Computed values

PbO in P4/nmm | an optimally tuned hybrid with spin-orbit coupling | calculated band gap Eg 2.43 eV [measured: band gap 1.9 eV (tetragonal alpha-PbO, optical measurement)]